compound & symmetry & system & experiment & method & remark & result \\
\hline
Mg2Cd2S3Te & P3m1 & P substituting for Te, 1 in 4 & - & vdW-DF-cx & doubtful: it includes the strain energy of another functional's geometry & substitution energy 0.82 eV \\
lanthanum ruthenium gallium carbide La$_2$Ru$_2$Ga$_2$C & #12 & (010) face, 10.6 Å thick film & - & PBEsol & - & work function 3.64 eV \\
calcium copper platinum germanide CaCuPtGe$_2$ & #119 & (100) face, 6.3 Å thick film & - & HSE06 & - & work function 3.93 eV \\
YLu$_2$Sc$_3$Pd$_6$ intermetallic & #71 & - & - & PBEsol & - & density 8.971 g/cm³; mean distance to the nearest neighbour 2.865 Å; lattice constant a 4.733 Å; lattice constant b 6.676 Å; lattice constant c 14.20 Å; mean distance from Y to its 8 nearest neighbours 2.926 Å \\
lanthanum platinum copper germanide La$_2$PtCuGe$_4$ & #38 & (010) face, 4.3 Å thick film & - & HSE06 & - & work function 3.53 eV \\
NiAs-type aluminum arsenide & #194 & Ta-on-Al substitution, 1 in every 18 substituted & - & LDA & doubtful: it includes the strain energy of another functional's geometry & substitution energy 0.59 eV \\
vanadium tungsten silicide VW$_4$Si$_3$ & #140 & (101) face, 6.4 Å thick film & - & MACE-MPA-0 (machine-learned potential) & - & surface energy 2.34 J/m2 \\
V$_5$Cr$_3$ intermetallic & #123 & (110) face, 4.1 Å thick film & - & r²SCAN+rVV10 & doubtful: it includes the strain energy of another functional's geometry & surface energy 3.31 J/m2 \\
ordered Ta$_{0.8}$Nb$_{0.2}$Ir(101) & #123 & 11.3 Å thick film & - & PET-OMat-S (machine-learned potential) & - & surface energy 2.59 J/m2 \\
ScMnFe$_4$ intermetallic & #216 & Al-on-Fe substitution, 1 in every 16 substituted & - & LDA & - & density of states within about 0.4 eV of the Fermi level 1.269 states/eV per atom; spin polarisation near the Fermi level 8.56 %; net spin moment of the cell 36.97 μB; largest spin moment on one atom 3.273 μB \\
nickel & - & - & ordered moment 0.6 μB (for Ni, reduced to saturation at 0 K) & PBEsol & - & density of states within about 0.4 eV of the Fermi level 1.484 states/eV per atom; spin polarisation near the Fermi level -67.96 %; largest spin moment on one atom 0.675 μB \\
barium scandium arsenide BaScAs & #129 & - & - & optB88-vdW & - & density of states within about 0.2 eV of the Fermi level 1.046 states/eV per atom \\
Ba$_2$AuCu intermetallic & #225 & (110) face, 5.5 Å thick film & - & HSE06 & doubtful: it includes the strain energy of another functional's geometry & surface energy 0.35 J/m2 \\
Sb$_3$Se$_4$ & #166 & P-on-Se substitution (3-fold site), 1 in every 16 substituted & - & HSE06+D3(BJ) & doubtful & substitution energy 0.28 eV \\
tetragonal CuSrO$_2$ & - & Al-on-Cu substitution, x_Al = 12.5% & - & r2SCAN & - & lattice constant a 3.918 Å; lattice constant c 3.435 Å; mean distance from the doped site to its 4 nearest neighbours 1.842 Å; change in volume per atom 0.236 % \\
scandium iridium indium oxide Sc$_2$IrInO$_8$ & #65 & neutral O vacancy (next to 1 Ir), 24-site supercell & - & PBEsol & - & density of states within about 0.4 eV of the Fermi level 0.490 states/eV per atom \\
MgTi2C & R-3m & (11-20) surface, 4.6 Å film & - & AM05 & - & work function 2.80 eV \\
La$_3$N$_2$S(11$\bar{2}$0) & #164 & 5.7 Å thick film & - & vdW-DF3-opt1 & doubtful: it includes the strain energy of another functional's geometry & surface energy 1.50 J/m2 \\
Co2Ni4Al9 & R3 & - & - & BEEF-vdW & - & density of states within about 0.4 eV of the Fermi level 0.459 states/eV per atom; energy of mixing from Co2Al3 and Ni2Al3 in the P-3m1 structure -6.874 meV/atom \\
TaNi$_4$Cu intermetallic & #216 & Al-on-Ni substitution, 1 in every 16 substituted & - & HSE06 & doubtful: it includes the strain energy of another functional's geometry & substitution energy -1.06 eV \\
monazite-type LaAsO4 & P21/c & P substituting for As, 1 in 4 & - & HSE06 & - & substitution energy -4.05 eV \\
TaMo3Se6Te2 & P-6m2 & - & - & r²SCAN+rVV10 & doubtful: the cell's symmetry or starting geometry may have kept it from a lower structure & density of states within about 0.4 eV of the Fermi level 0.261 states/eV per atom \\
aluminum arsenate(100) & #65 & 12.0 Å thick film & - & vdW-DF-cx & doubtful: it includes the strain energy of another functional's geometry & surface energy 2.38 J/m2 \\
barium lanthanum tantalum oxide Ba$_2$LaTaO$_6$ & #148 & Te-on-Ta substitution, 1 in every 4 substituted & - & r²SCAN+rVV10 & - & largest spin moment on one atom 0.164 μB \\
platinum disulfide & #61 & 2D sheet, thickness of 4 layers & - & HSE06 & - & calculated smallest direct gap 2.552 eV \\
rubidium lithium tin chloride RbLiSnCl$_6$ & #149 & - & - & SevenNet-0 (machine-learned potential) & - & shear modulus (Hill average) 6.14 GPa; Young's modulus (Hill average) 16.08 GPa; elastic constant C11 27.25 GPa; elastic constant C12 11.62 GPa; elastic constant C13 9.17 GPa; elastic constant C33 16.54 GPa \\
ordered Cd$_{0.2}$Hg$_{0.4}$Zn$_{0.4}$Se(11$\bar{2}$0) & #160 & 8.4 Å thick film & - & SOGGA & - & ionization energy 5.49 eV \\
BaZnGa$_2$Al intermetallic & #119 & neutral Al-on-Zn antisite defect, 25-atom simulation cell, with respect to the elemental phases & - & PBEsol & - & formation energy -0.18 eV \\
RhNiCu$_2$ intermetallic & #166 & - & - & PET-OMat-S (machine-learned potential) & - & formation energy 0.07 eV/atom \\
ordered PtS$_{0.5}$Se$_{0.75}$Te$_{0.75}$ & #8 & 2D sheet, thickness of 2 layers & - & rVV10 & doubtful & work function 4.42 eV \\
potassium manganese chloride(100) & #127 & 10.3 Å thick film & - & HSE03 & not the ground state & largest spin moment on one atom 4.601 μB \\
CrRh$_3$ intermetallic & #221 & (311) face, 5.6 Å thick film & - & PBEsol & - & net magnetic moment 0.40 μB/atom \\